{"compound": "InB7N8", "space_group": "Imm2", "method": "PBE+D3(BJ)", "mean atomic volume [Å^3/atom]": 10.3}
{"compound": "Hg3Ni3B4O12", "space_group": "R3", "method": "DFT-r2SCAN", "maximum spin magnetic moment on a single atom [μ_B]": 1.700}
{"compound": "CoNi6Cu", "space_group": "P4/mmm", "system": "+1.6% uniaxial strain parallel to [001]", "method": "MACE-MPA-0 (machine-learned potential)", "strain energy [meV atom⁻¹]": 1.391, "σ_uniaxial (tensile > 0) [GPa]": 2.569}
{"compound": "TiSiC2", "space_group": "P3m1", "method": "DFT-r2SCAN", "ΔE_f [eV/atom]": 0.25}
{"compound": "MgZn2O3", "space_group": "P3m1", "system": "+1.5% biaxial strain in the (0001) plane", "method": "rigid-ion Morse (force field)", "mean atomic volume [Å^3/atom]": 11.8}
{"compound": "Co3Cu3Sn2", "space_group": "Pmm2", "method": "r²SCAN+rVV10", "DOS within ~0.2 eV of E_F [states/eV per atom]": 0.601, "spin polarisation in the vicinity of the Fermi level [%]": -44.24, "maximum spin magnetic moment on a single atom [μ_B]": 1.599}
{"compound": "cubic perovskite AgMgF3", "system": "cell parameters taken from NaMgF3", "method": "SevenNet-l3i5 (machine-learned potential)", "incompressibility [GPa]": 86}
{"compound": "ordered CdS0.5Se0.25Te0.25", "space_group": "R3m", "system": "(0001) in-plane biaxial strain of +1%", "method": "PET-OMat-S (machine-learned potential)", "strain energy [meV atom⁻¹]": 1.374, "average of the two in-plane principal stresses (tension taken as positive) [GPa]": 0.752}
{"compound": "GaAlNP", "space_group": "P3m1", "system": "(0001) in-plane biaxial strain of +0.8%", "method": "DFT-PBE", "mean atomic volume [Å^3/atom]": 15.9}
{"compound": "HfMoN2", "space_group": "P4/nmm", "method": "DFT (LDA)", "DOS within ~0.2 eV of E_F [states/eV per atom]": 0.623}
{"compound": "Nb4CN3", "space_group": "P-6m2", "method": "MACE-MPA-0 (machine-learned potential)", "mean atomic volume [Å^3/atom]": 11.1}
{"compound": "KNbO3", "space_group": "Pm-3m", "system": "(001) in-plane biaxial strain of -1%", "method": "DFT-PBEsol", "strain energy [meV atom⁻¹]": 4.055, "average of the two in-plane principal stresses (tension taken as positive) [GPa]": -4.901}
{"compound": "ordered GeZr0.5Ti0.5O4", "space_group": "P2", "system": "(001) in-plane biaxial strain of -0.75%", "method": "DFT-r2SCAN", "maximum distance from Ge to its first-shell neighbors [angstrom]": 2.012, "strain along the (001) plane normal [%]": 1.025}
{"compound": "Mo2Ru3Ag3", "space_group": "Amm2", "system": "+1.8% shear strain between [001] and [010]", "method": "DFT-PBEsol", "DOS within ~0.2 eV of E_F [states/eV per atom]": 0.675, "strain energy [meV atom⁻¹]": 1.233, "shear stress τ [GPa]": 1.452}
{"compound": "ScGeSbTe4", "space_group": "I-4m2", "system": "(001) in-plane biaxial strain of +0.75%", "method": "DFT-PBE", "remark": "doubtful", "strain energy [meV atom⁻¹]": 1.341}
{"compound": "InBi", "space_group": "P63mc", "method": "DFT-PBEsol", "mean atomic volume [Å^3/atom]": 38.5, "measured": "InBi (P4/nmm): volume 29.88 Å³/atom (diffraction)"}
{"compound": "CuInF4", "space_group": "Cmmm", "method": "DFT-PBEsol", "ΔE_f [eV/atom]": -1.89}
{"compound": "ordered ZnS0.5Se0.5", "space_group": "P3m1", "method": "PET-OMat-S+D3(BJ) (machine-learned potential)", "mean atomic volume [Å^3/atom]": 21.0}
{"compound": "Nb", "space_group": "Im-3m", "method": "PET-OMat-S (machine-learned potential)", "mean atomic volume [Å^3/atom]": 18.3, "measured": "volume 18.07 Å³/atom (diffraction)"}
{"compound": "HfZr3O8", "space_group": "P-42m", "system": "-1% biaxial strain in the (110) plane", "method": "DFT-PBEsol", "strain energy [meV atom⁻¹]": 2.320, "average of the two in-plane principal stresses (tension taken as positive) [GPa]": -3.113}
{"compound": "La2InGaO6", "space_group": "R3", "method": "MACE-MPA-0 (machine-learned potential)", "G_Hill [GPa]": 36.48, "Hill Young's modulus E_H [GPa]": 99.66, "C11 [GPa]": 196.5, "C12 [GPa]": 116.4, "C13 [GPa]": 84.73, "C33 [GPa]": 164.0}
{"compound": "L10 NiFe", "space_group": "P4/mmm", "system": "+1.6% strain along the [001] axis, no transverse cell relaxation", "method": "DFT-PBE", "net spin moment [Bohr magnetons per atom]": 1.64, "measured": "unstrained NiFe (alloy, Fm-3m): saturation moment per atom 1.64 μB (magnetic induction)"}
{"compound": "cubic PbTiO3", "method": "DFT-HSE06", "computed minimum vertical band gap [eV]": 2.713}
{"compound": "corundum-type In2O3", "system": "(10-10) in-plane biaxial strain of -0.5%", "method": "SevenNet-0 (machine-learned potential)", "strain energy [meV atom⁻¹]": 0.420, "average of the two in-plane principal stresses (tension taken as positive) [GPa]": -1.014}